First-principles data

Fe7Ir in Im-3m; r2SCAN; magnetic moment per atom: 2.49 μ_B/atom
hexagonal KBaSb in P-62m; r2SCAN+rVV10; magnetic moment per atom: 0.00 μ_B/atom
VCu in P21/m; r2SCAN; theoretical density: 7.52 g/cc; decomposition energy (negative if stable): 59 meV/atom; E_coh: 4.22 eV/atom; total DOS at the Fermi energy: 0.51 per eV per atom
hexagonal Ba3SbBO3 in P6_3/mmc, temperature: 900, bands: hse06, carriers: holes, doping: 19; strained cells' levels (r2SCAN, without spin-orbit coupling); DP constant for holes: 2.0 eV
SmFe2Ge2 in I4/mmm; r2SCAN; formation energy per atom: -0.48 eV/atom
orthorhombic InAsSe in Pnma; rev-vdW-DF2; average volume per atom: 27.0 Å^3/atom
Ra3Ga3N5 in C2/c; r2SCAN; formation energy per atom: -0.58 eV/atom
Ag2TiTe3 in C2/m; Boltzmann equation in r2SCAN; fraction of the phonon thermal conductivity carried by interband tunneling at 300 K (r2SCAN BTE): 14.67 %; ratio of maximum to minimum directional lattice thermal conductivity at 300 K from the Boltzmann transport equation with the r2SCAN functional: 1.51; smallest principal value of the lattice thermal conductivity tensor at 300 K from the Boltzmann transport equation with r²SCAN: 0.62 W/(m·K); mean fractional phonon linewidth at T = 300 K from r²SCAN Boltzmann transport calculations: 6.08 %; isotropic average of the lattice thermal conductivity at 300 K at the r2SCAN level: 0.815 W/(m·K)
monoclinic Ba7W4O19 in C2/m; r2SCANh; average volume per atom: 14.8 Å^3/atom
orthorhombic LaRhIn2 in Cmcm; r2SCAN+rVV10; theoretical density: 8.56 g/cc; decomposition energy (negative if stable): -48 meV/atom; E_coh: 4.61 eV/atom; total DOS at the Fermi energy: 0.40 per eV per atom
(111) orthorhombic RbAu3Ga2 surface in Pnma; r2SCAN; E_vac − E_F: 3.39 eV
rhombohedral NaOCN in R3m; G0W0@r2SCAN; minimum vertical band gap from one-shot GW with spin-orbit coupling: 8.48 eV; calculated energy difference between the lowest direct and fundamental quasiparticle gaps (G₀W₀ including spin–orbit coupling): 0.20 eV
orthorhombic LaGaOS2 in Pbcm; r2SCAN; modulus of elasticity in shear: 40 GPa; Young's modulus: 103 GPa
rhombohedral RbTl(SO4)2 in R32; r2SCAN+rVV10; theoretical density: 4.65 g/cc; decomposition energy (negative if stable): 14 meV/atom; E_coh: 4.23 eV/atom
LiMgIn in P63/mmc; phonons alone in r2SCAN, at 300 K; electron MFP at 300 K (r²SCAN, incl. SOC correction if any): 9.5 nm; phonon contribution to the electrical resistivity at 300 K at the r2SCAN level, with any spin-orbit coupling (SOC) correction included: 14.09 μΩ-cm
cubic Al2Si in Fm-3m; r2SCAN; formation energy per atom: 0.25 eV/atom
monoclinic Na2NdP5O15 in Cc; DD-r2SCANH (remark: 4f levels left out); calculated band-gap energy: 9.76 eV
orthorhombic Y3Ag2Ga9 in Immm; r2SCAN; average volume per atom: 18.9 Å^3/atom
AlTi4N3 in P63/mmc; r2SCAN; room-temperature resistivity: 45.3 μΩ-cm; vs measured: resistivity 200 μΩ cm (ceramic)
AgZn2GaS4 in I-42m, (102) surface; r2SCAN; surface energy σ: 0.50 J m⁻²
Cu2GeTeSe2 in Imm2; r2SCAN; spectral bandwidth of optical hyperbolicity: 0.00 eV; C* (CIE L*C*h): 2; lightness in CIE L*a*b* colour space: 63; a* value: -2; CIE b*: -2; fraction of incident solar radiation absorbed by a flat surface: 64 %
trigonal Cd2SeS in P3m1; HSEsol, of the electrons alone, at long wavelengths; optical anisotropy Δn: 0.014; index of refraction: 2.382; vs measured: Cd2SeS (alloy, P63mc): refractive index 2.35 (film, transmission)
Pb3GeS4 in Pmn21, (010) surface; r2SCAN+rVV10; valence band maximum below the vacuum level: 4.64 eV
monoclinic Cu2In2SeS3 in C2; r2SCAN; theoretical density: 5.03 g/cc; decomposition energy (negative if stable): 3 meV/atom; E_coh: 3.61 eV/atom